Computed values

At the HSE06, as a correction to r2SCAN+rVV10 level, the (001) face of monoclinic titanium sulfide (TiS$_3$) [P2$_1$/m] shows an ionisation potential at the HSE06 level of 5.86 eV and an electron affinity χ calculated with HSE06 of 4.77 eV.
According to HSE06, as a correction to r2SCAN+rVV10, a monoclinic In$_4$Sb$_2$S$_9$(101) slab [P2$_1$/m] has an ionisation potential at the HSE06 level of 5.68 eV and a HSE06 electron affinity of the most stable surface of 3.47 eV.
According to HSE06, as a correction to r2SCAN+rVV10, the (100) face of orthorhombic sodium copper titanium sulfide (NaCuTiS$_3$) [Pnma] has an ionisation potential at the HSE06 level of 3.74 eV and a HSE06 electron affinity of the most stable surface of 2.81 eV.
At the HSE06, as a correction to r2SCAN+rVV10 level, an orthorhombic Zr$_2$O(PO$_4$)$_2$(100) slab [Cmce] shows an ionisation potential at the HSE06 level of 8.98 eV and a HSE06 electron affinity of the most stable surface of 2.92 eV.
According to HSE06, as a correction to r2SCAN+rVV10, an orthorhombic PdAsSe(100) slab [Pbcn] has an ionisation potential at the HSE06 level of 5.81 eV and an electron affinity χ calculated with HSE06 of 4.70 eV.
At the HSE06, as a correction to r2SCAN+rVV10 level, a B3 MgS(110) slab shows an ionisation potential at the HSE06 level of 7.23 eV and an electron affinity χ calculated with HSE06 of 2.50 eV.
At the HSE06, as a correction to r2SCAN+rVV10 level, a zinc-blende InP(110) slab shows an ionisation potential at the HSE06 level of 5.56 eV and a HSE06 electron affinity of the most stable surface of 3.96 eV. When it is measured, the ionisation energy is 5.77 eV (single crystal, (110) face, 1x1 surface) and the electron affinity is 4.4 eV ((110) face, derived from the photoelectric threshold).
At the HSE06, as a correction to r2SCAN+rVV10 level, the (100) face of orthorhombic bismuth telluride (Bi$_2$Te$_3$) [Pnma] shows an ionisation potential at the HSE06 level of 4.80 eV and an electron affinity χ calculated with HSE06 of 4.11 eV. In experiments on Bi2Te3 (R-3m), the ionisation energy is 5.3 eV (photoemission threshold) and the electron affinity is 5.2 eV.
According to HSE06, as a correction to r2SCAN+rVV10, a wurtz-stannite Li$_2$CdGeO$_4$(010) slab has an ionisation potential at the HSE06 level of 7.34 eV and an electron affinity χ calculated with HSE06 of 3.15 eV.
At the HSE06, as a correction to r2SCAN+rVV10 level, a double perovskite Pb$_2$MgTeO$_6$(110) slab [Fm$\bar{3}$m] (remark: about 1.2 eV less on a face of like energy; the crystal distorts in a learned potential) shows an ionisation potential at the HSE06 level of 6.99 eV and an electron affinity χ calculated with HSE06 of 2.78 eV.
According to HSE06, as a correction to r2SCAN+rVV10, a TlInS$_2$-III(0001) slab [P6$_3$/mmc] has an ionisation potential at the HSE06 level of 4.19 eV and a HSE06 electron affinity of the most stable surface of 3.43 eV.
At the HSE06, as a correction to r2SCAN+rVV10 level, the LiCoAsO₄(010) surface [No. 62] shows an ionisation potential at the HSE06 level of 6.78 eV and an electron affinity χ calculated with HSE06 of 2.79 eV.